Simulation summary

With r2SCAN+rVV10, we obtain for tetragonal Hf$_3$ZrO$_8$ (I-42m, no. 121) a net magnetization of 0.0 Bohr magnetons per atom. Calculations on 3C-gallium phosphide with r2SCAN+rVV10 yield an average volume per atom of 20 Å3/atom. As measured, it has a volume of 20.24 Å³/atom (diffraction). Calculations on CaNiSi (Pnma) with r2SCAN yield an average volume per atom of 17 Å3/atom. With r2SCAN, we obtain for rhombohedral InCrO$_3$ (R3c, no. 161) a largest atom-resolved magnetic moment of 2.42 Bohr magnetons, a μ$_{0M}$ of 0.00 T and an E(lowest non-FM order) − E(FM) of -1 meV per magnetic atom. In experiments on InCrO3 (Pnma), the ordered moment is 2.5 μB (for Cr, at 1.5 K, by neutron diffraction, on a polycrystal). Calculations on a (111) slab of cubic GdPb$_3$ (Pm-3m, no. 221) with r2SCAN yield a r2SCAN molecular adsorption energy of H$_2$O of -0.80 eV. With r2SCAN+U, we obtain for BaNiO₂ (Cmcm) an average volume per atom of 16 Å3/atom. In the lab, BaNiO2 (Cmcm) shows a volume of 15.58 Å³/atom (diffraction). Calculations on trigonal MgZn$_4$O$_5$ (P3m1, no. 156) with HSE06 yield an enthalpy of formation of -1.8 eV atom⁻¹. Calculations on a (110) slab of tetragonal BaPbTi$_2$O$_6$ (I4mm, no. 107) with G0W0@r2SCAN, with the vacuum from r2SCAN (remark: from the mean of two faces 2.3 eV apart; a learned potential puts a cut that couldn't be used 0.21 J/m² lower) yield a G0W0 ionization potential of the most stable surface of 5.86 eV and a G0W0 electron affinity of 2.17 eV. Calculations on monoclinic CuMo$_2$O$_7$ (P2/c, no. 13) with r2SCAN yield a calculated bandgap energy of 1.4 eV. With r2SCAN+rVV10, we obtain for monoclinic CdAu$_2$SnTe$_2$Se$_2$ (C2, no. 5) an average volume per atom of 29 Å3/atom. With r2SCAN, we obtain for the neutral V$_{\mathrm{Se}}$ defect in trigonal AlSiSe$_3$ (P-31m, no. 162) (Se-rich regime) an E$_f$ of 2.3 eV. Calculations on chalcopyrite lithium indium diselenide with r2SCAN yield a net magnetization of 0.0 Bohr magnetons per atom. With r2SCAN, we obtain for orthorhombic SrPd (Cmcm, no. 63) an average volume per atom of 27 Å3/atom. Calculations on ThGeTe (I4/mmm) with r2SCAN+rVV10 yield a bulk elastic modulus of 82 GPa. With r2SCAN, we obtain for a (010) slab of monoclinic Mg$_3$SeS$_2$ (Cc, no. 9) an E$_{vac}$ − E$_{VBM}$ of 6.6 eV. Calculations on monoclinic VSb$_7$As$_{24}$Te$_{48}$ (Cm, no. 8) with HSE06 yield a calculated bandgap energy of 0.5 eV. With r2SCAN, we obtain for a (110) slab of monoclinic SnV$_4$O$_{12}$ (C2, no. 5) (remark: may be polar) a surface energy γ of 0.5 J/m². Calculations on monoclinic manganese selenite (MnSeO$_3$) (P2$_1$/c, no. 14) with r2SCAN+U yield an average volume per atom of 14 Å3/atom. Experiment gives it a volume of 14.35 Å³/atom (293 K, diffraction). With r2SCAN, we obtain for rhombohedral La$_2$Pd$_{15}$Ag$_2$ (R-3m, no. 166) a net magnetization of 0.0 Bohr magnetons per atom. Calculations on hexagonal TmMn$_6$Ga$_2$Sn$_4$ (P6/mmm, no. 191) with r2SCAN yield an enthalpy of formation of -0.2 eV atom⁻¹. Calculations on a (010) slab of triclinic indium vanadate (InVO$_4$) (P-1, no. 2) with r2SCAN yield a surface energy γ of 0.6 J/m². Calculations on the (01-15) surface of Ti5Al2CN2 (R-3m) with r2SCAN yield a surface energy γ of 2.0 J/m². With r2SCAN, we obtain for a (112) slab of orthorhombic MnCo$_5$Ga$_6$ (Immm, no. 71) a work function of 4.4 eV. Calculations on MnMo2Se4 (C2/m) with HSE06 yield a calculated lowest direct bandgap of 1.07 eV and a calculated band-gap energy (incl. SOC) of 1.07 eV. With HSE06+D3, we obtain for tetragonal Ag$_2$MgGeTe$_4$ (I-42m, no. 121) a calculated bandgap energy of 0.9 eV. Calculations on a (010) slab of orthorhombic V$_3$AsO (Cmcm, no. 63) with the study of adsorption in BEEF-vdW (on RPBE's structures) yield a Bayesian error estimate σ for the adsorption energy of hydrogen (BEEF-vdW) of 0.06 eV. Calculations on monoclinic BaPb$_4$Zr$_5$O$_{15}$ (Cm, no. 8) with HSE06 yield a calculated band-gap energy (incl. SOC) of 3.98 eV. With HSE06, we obtain for cubic Cu$_6$CdGeS$_8$ (F-43m, no. 216) a calculated bandgap energy of 0.0 eV. Calculations on a (110) slab of orthorhombic In$_5$As$_3$Se$_3$ (Pmm2, no. 25) with r2SCAN yield a surface energy γ of 0.6 J/m². Calculations on orthorhombic SrPd$_2$Sb (Pnma, no. 62) with r2SCAN yield a density of 7.77 g/cm³, an energy relative to the most stable decomposition products of 14 meV per atom, a cohesive energy (E$_{coh}$) of 3.97 eV atom⁻¹ and an electronic DOS g(E$_F$) of 0.34 per eV per atom. With RPBE, we obtain for the (0001) surface of Ti6Pb2O (P-3m1) (remark: on (0001), next to Ti) an activation barrier E$_a$ for dissociating gaseous CH$_4$ on the surface, calculated with the RPBE functional of 0.805 eV, an E$_{TS}$ for CH$_4$ dissociation in RPBE of 0.80 eV and a RPBE dissociative adsorption energy of CH$_4$ (adjacent fragments) of -1.31 eV. With HSE06+D3, we obtain for orthorhombic CrMo$_7$F$_{48}$ (Immm, no. 71) an average volume per atom of 18 Å3/atom.